compound  space group  theory  result  observed
Ba3Si2As4  C2/c  HSE06  computed smallest direct gap 1.40 eV; bandgap calculated with spin–orbit coupling (SOC) 1.33 eV  -
cubic Ba<sub>2</sub>CeO<sub>6</sub>Pt  Fm-3m  HSE06  computed smallest direct gap 3.23 eV  -
rhombohedral Bi<sub>2</sub>CaTe<sub>4</sub>  R-3m  HSE06  computed smallest direct gap 1.61 eV; mass per unit volume 6.39 g/cm³; decomposition energy ΔE<sub>d</sub> (compound minus competing phases) 23 meV per atom  -
Ag2PbGeS4  Ama2  HSE06  computed smallest direct gap 2.34 eV; bandgap calculated with spin–orbit coupling (SOC) 1.85 eV  band gap = 1.68 eV (orthorhombic)
beta-N<sub>4</sub>Si<sub>3</sub>  P6<sub>3</sub>/m  HSE06  computed smallest direct gap 6.03 eV; mass per unit volume 3.21 g/cm³; decomposition energy ΔE<sub>d</sub> (compound minus competing phases) -511 meV per atom  density = 3.1 g/cm³ (β, ceramic, hot-pressed); N4Si3 (Fd-3m): band gap = 4.85 eV (powder, soft X-ray emission and absorption)
monoclinic In<sub>2</sub>O<sub>5</sub>Zn<sub>2</sub>  Cm  HSE06  computed smallest direct gap 2.44 eV  -
orthorhombic O<sub>4</sub>SnZr  Cmmm  r2SCANh  computed smallest direct gap 3.79 eV; bandgap calculated with spin–orbit coupling (SOC) 3.79 eV; mass per unit volume 6.11 g/cm³; decomposition energy ΔE<sub>d</sub> (compound minus competing phases) 42 meV per atom  -
orthorhombic Mo<sub>2</sub>O<sub>8</sub>Zr  -  HSE06  computed smallest direct gap 4.76 eV  -
cubic GeSi<sub>7</sub>  P-43m  HSE06  computed smallest direct gap 0.96 eV  -
Ba4Y2Fe2O11  Pmc21  r2SCAN+U  computed smallest direct gap 0.99 eV  -
tetragonal BeCu<sub>2</sub>GeTe<sub>4</sub>  I-4  r2SCANh  computed smallest direct gap 1.04 eV; mass per unit volume 5.85 g/cm³; decomposition energy ΔE<sub>d</sub> (compound minus competing phases) -3 meV per atom  -
In5P3S3  Pmm2  HSE06  computed smallest direct gap 1.72 eV; bandgap calculated with spin–orbit coupling (SOC) 1.72 eV; mass per unit volume 4.29 g/cm³; decomposition energy ΔE<sub>d</sub> (compound minus competing phases) 20 meV per atom  -
powellite (CaMoO<sub>4</sub>)  -  r2SCANh  computed smallest direct gap 4.73 eV; bandgap calculated with spin–orbit coupling (SOC) 4.72 eV; mass per unit volume 4.29 g/cm³; decomposition energy ΔE<sub>d</sub> (compound minus competing phases) -188 meV per atom  band gap = 3.87 eV (powder, optical band gap), band gap = 4.76 eV (single crystal, optical absorption edge), density = 4.34 g/cm³ (powellite)
monoclinic BiMg<sub>2</sub>O<sub>4</sub>  C2/m  HSE06  computed smallest direct gap 1.50 eV; bandgap calculated with spin–orbit coupling (SOC) 0.55 eV  -
Ag2InBS4  I-4  HSE06  computed smallest direct gap 2.43 eV  -
Cs2ReCl6  Fm-3m  HSE06  computed smallest direct gap 3.09 eV  -
Ag2TeO3  P21/c  HSE06  computed smallest direct gap 3.42 eV; mass per unit volume 6.72 g/cm³; decomposition energy ΔE<sub>d</sub> (compound minus competing phases) 41 meV per atom  -
monoclinic InO<sub>3</sub>Ta  C2/m  HSE06  computed smallest direct gap 2.29 eV  -
monoclinic AuCuSe<sub>3</sub>Te  P2<sub>1</sub>/m  HSE06  computed smallest direct gap 1.06 eV; bandgap calculated with spin–orbit coupling (SOC) 0.53 eV; mass per unit volume 6.98 g/cm³; decomposition energy ΔE<sub>d</sub> (compound minus competing phases) 27 meV per atom  -
monoclinic In<sub>2</sub>STe<sub>2</sub>  Cc  HSE06  computed smallest direct gap 2.01 eV  -
triclinic LiNb<sub>2</sub>O<sub>5</sub>  P1  HSE06  computed smallest direct gap 1.88 eV; mass per unit volume 4.93 g/cm³; decomposition energy ΔE<sub>d</sub> (compound minus competing phases) 51 meV per atom  -
monoclinic Ba<sub>2</sub>Cu<sub>2</sub>S<sub>5</sub>Zr  C2/m  HSE06  computed smallest direct gap 1.18 eV  -
rhombohedral Ag<sub>3</sub>SbTe<sub>3</sub>  R-3  HSE06  computed smallest direct gap 1.14 eV  -
rhombohedral Cu<sub>3</sub>Mg<sub>2</sub>O<sub>6</sub>Sb  R-3c  HSE06  computed smallest direct gap 2.50 eV  -